Computed values

uvarovite (Ca3Cr2Si3O12) by revTPSS → cell volume per atom 10.9 Å3/atom [lab value: volume 10.79 Å³/atom (diffraction)]
tremolite (Ca2Mg5Si8O22(OH)2) by HSE06+D3 → εs 6.4 [lab value: static permittivity 8 (tremolite, 298 K)]
aragonite-type strontium carbonate by DFT-LDA → formation energy -2.60 eV per atom [lab value: formation enthalpy -1218.7 kJ/mol (strontianite, 298 K)]
Ruddlesden-Popper distrontium titanate [I4/mmm, no. 139] by optB86b-vdW → formation energy -3.29 eV per atom [lab value: formation enthalpy -2287.4 kJ/mol (298 K)]
tolbachite (copper dichloride) by RPBE → cell volume per atom 38.9 Å3/atom [lab value: volume 21.92 Å³/atom (diffraction)]
C14 HfMn2 [P6_3/mmc, no. 194] by vdW-DF2 → spin contribution to the Hf magnetic moment 0.12 μB, spin contribution to the Mn magnetic moment 1.25 μB
barium mercury sulfide Ba2HgS5 [Pnma, no. 62] by HSE06 hybrid DFT → calculated bandgap 2.72 eV
D022 VPt3 [I4/mmm] by r2SCAN meta-GGA → lattice parameter a 3.861 Å, unit-cell parameter c 7.910 Å [lab value: a = 3.86 Å (TiAl3 type (DO22))]
rhombohedral Bi2Se3 [R-3m] by OFR2 → second-order elastic constant C33 28.6 GPa, second-order elastic constant C44 16.1 GPa, second-order elastic constant C66 29.0 GPa
FeOCl [Pmmn] by DFT-LDA → spin contribution to the Fe magnetic moment 0.81 μB
diamond (carbon) by r²SCANh → cell volume per atom 5.6 Å3/atom [lab value: volume 5.67 Å³/atom (293 K, diffraction)]
AlB2-type vanadium diboride [P6/mmm, no. 191] by RPBE → lattice parameter a 3.012 Å, unit-cell parameter c 3.047 Å [lab value: a = 2.998, c = 3.056 Å (295 K, diffraction)]
rock-salt thulium(II) telluride [Fm-3m, no. 225], 4f electrons in the valence by r²SCAN0 → lattice parameter a 6.397 Å [lab value: a = 6.346 Å]
B4C [Cm] by r2SCAN meta-GGA → K0 246 GPa [lab value: B4C (rhombohedral boron carbide, R-3m): bulk modulus 243 GPa (single crystal, single-crystal synchrotron XRD in diamond anvil cell to 74 GPa)]
rock-salt rubidium fluoride by r²SCAN+D3 → shear modulus of a randomly oriented polycrystal 14.5 GPa, aggregate Young's modulus 37.8 GPa, Poisson's ratio (polycrystalline average) 0.303, second-order elastic constant C11 70.1 GPa, second-order elastic constant C12 12.9 GPa, second-order elastic constant C13 12.9 GPa [lab value: shear modulus 12.84 GPa (rock salt, 295 K, Hill average of single-crystal constants, ultrasonic pulse), Young's modulus 33.35 GPa (NaCl structure, polycrystal, 298 K, Voigt-Reuss-Hill average of single-crystal constants, from single-crystal elastic constants), Poisson's ratio 0.299 (rock salt, 295 K, Hill average of single-crystal constants, ultrasonic pulse), C11 57 GPa (rock salt, single crystal), C12 12.5 GPa (rock salt, single crystal)]
M'-YTaO4 [P2/c], on the r2SCAN structure by PBEsol with its own U and V → calculated bandgap 4.81 eV [lab value: optical gap 5.1 eV (at an unstated temperature, from absorption and luminescence, on a powder)]
Bi2Ga4O9 [Pbam] by RPBE → lattice parameter a 8.181 Å, lattice parameter b 8.568 Å, unit-cell parameter c 6.059 Å [lab value: a = 7.46, b = 8.058, c = 5.747 Å (293 K, diffraction, on the paper's own axes)]
millerite (nickel sulphide) by rev-vdW-DF2 → formation energy -0.44 eV per atom [lab value: formation enthalpy -82 kJ/mol (millerite, 298.15 K)]
cesium indium chloride CsInCl3 [I4/m, no. 87], on the r2SCAN+rVV10 structure by HISS → calculated bandgap 2.84 eV [lab value: optical gap 2.9 eV (charge-ordered distorted double perovskite, 300 K, optical absorbance in diamond anvil cell)]
intermetallic CaMg2Bi2 [P-3m1, no. 164] by DFT (PBE) → calculated direct band gap 0.44 eV
NaCl-type ytterbium(III) phosphide by DFT (PBEsol) → formation energy -1.25 eV per atom
antifluorite dilithium sulfide [Fm-3m, no. 225] by HSE06+D3 → formation energy -1.57 eV per atom [lab value: formation enthalpy -440 kJ/mol (298 K, thermochemical tables)]
lead chloride phosphate [P6_3/m, no. 176] by revPBE → cell volume per atom 16.6 Å3/atom [lab value: volume 15.14 Å³/atom (diffraction)]
C14 TiCr2 [P6_3/mmc, no. 194] by rev-vdW-DF2 → spin contribution to the Ti magnetic moment 0.00 μB, spin contribution to the Cr magnetic moment 0.00 μB